Simulation summary

[PBE+D3(BJ)] (0001)-oriented K2O surface [P-3, trigonal], 18.1 Å film: EA = 1.06 eV
[PBE+D3(BJ)] (0001)-oriented corundum-type In2O3 surface, 9.8 Å film: EA = 5.17 eV [experiment: In2O3 (Ia-3): electron affinity 4.5 eV]
[DFT (LDA)] (001)-oriented α-cristobalite SiO2 surface, 8.8 Å film: EA = 4.86 eV [experiment: SiO2 (amorphous): electron affinity 0.9 eV (298 K)]
[DFT-PBEsol] (100)-oriented rutile MgF2 surface [P42/mnm, tetragonal], 11.6 Å film: EA = 3.06 eV
[PW91] (100)-oriented GeSc2SeTe3 surface [Imm2, orthorhombic], 11.4 Å film: EA = 4.24 eV
[r2SCAN+D3(BJ)] CdTeMoO6 [P-421m, tetragonal], sheet, 2 layers: EA = 4.81 eV
[PBE+D3(BJ)] BiSbTe3 [P21/m, monoclinic], sheet, 1 layer: EA = 4.21 eV
[WC] (11-20)-oriented wurtzite AlP surface, 3.9 Å film: EA = 3.90 eV
[DFT-PBEsol] LaYO3, (010) film, about 8 Å thick (on the ordered crystal's own axes), with Sc for the outermost La: EA = 2.06 eV
[PBE+D3(BJ)] ordered W0.5Mo0.5S2 [Cm, monoclinic], sheet, 2 layers (remark: doubtful): EA = 4.03 eV
[RPBE] (11-20)-oriented RbAsF6 surface [R-3, rhombohedral], 3.9 Å film: EA = 3.60 eV
[vdW-DF-C09] rhombohedral GeSe [R3m], sheet, 3 layers (remark: doubtful): EA = 5.14 eV [experiment: GeSe (Pnma): electron affinity 4.27 eV (ionisation energy less the band gap)]
[DFT-r2SCAN] Sn5ZnO6 [Pm, monoclinic], sheet, 1 layer (remark: doubtful): EA = 2.43 eV
[DFT-PBE] (100)-oriented Li2ScInO4 surface [I-4m2, tetragonal], 10.6 Å film: EA = 2.63 eV
[BLYP] (10-10)-oriented 4H-SiC surface, 8.0 Å film, hydrogen-capped: EA = 1.84 eV
[r2SCAN+D3(BJ)] (110)-oriented zinc blende BSb surface, 9.2 Å film: EA = 4.54 eV